First-principles data

r²SCAN gives monoclinic Ta3Nb3C2N4 (space group Cm) a volume per atom of 11 Å³ per atom. r²SCAN gives monoclinic NbTi3O8 (space group P2/m) a volume per atom of 11 Å³ per atom. MACE-MPA-0 (machine-learned potential) predicts that monoclinic K2FeCoSe4 (space group C2) (+1.2% equibiaxial strain in (001)) has a volume per atom of 27 Å³ per atom. PBEsol gives In2PAs (space group P-4m2) a volume per atom of 27 Å³ per atom. PET-MAD-S 1.6 (machine-learned potential) predicts that orthorhombic Sc2Ta2GaAs (space group F222) (+1.6% equibiaxial strain in (010)) has a volume per atom of 18 Å³ per atom. vdW-DF-cx predicts that trigonal Mg6SSe5 (space group P3m1) has a volume per atom of 27 Å³ per atom. Experimentally, TiCu (P4/mmm) has a volume of 14.08 Å³/atom (diffraction). PBEsol predicts that hexagonal TiCu (space group P-6m2) has a volume per atom of 14 Å³ per atom. PET-OMat-S (machine-learned potential) gives monoclinic Sr3CdFe2O6 (space group C2/m) (+0.8% equibiaxial strain in (100)) a volume per atom of 15 Å³ per atom. PBE predicts that tetragonal Zn3PbSn2P6 (space group P-4m2) (-2.4% equibiaxial strain in (100)) has a volume per atom of 23 Å³ per atom. In the lab, PbS (Fm-3m) shows a volume of 25.86 Å³/atom (120 K, diffraction). MACE-MPA-0 (machine-learned potential) gives rock-salt PbS a volume per atom of 27 Å³ per atom. PBEsol predicts that orthorhombic CaMgHfGe2 (space group Cmmm) (+1% equibiaxial strain in (001)) has a volume per atom of 21 Å³ per atom. r²SCAN gives monoclinic Nb3WO8 (space group C2/m) (-2.25% equibiaxial strain in (001)) a volume per atom of 11 Å³ per atom. PET-OMat-S (machine-learned potential) gives tetragonal Li2PdH4 (space group I4/mmm) a volume per atom of 9 Å³ per atom. Measurements on WO3 (P6/mmm) find a volume of 14.99 Å³/atom (diffraction). PET-OMat-S (machine-learned potential) gives hexagonal WO3 (space group P6/mmm) a volume per atom of 16 Å³ per atom. PBE gives trigonal YLuAl2O6 (space group P-3m1) (-1.6% equibiaxial strain in (0001)) a volume per atom of 12 Å³ per atom. PBEsol gives cubic MgHgF3 (space group Pm-3m) a volume per atom of 13 Å³ per atom.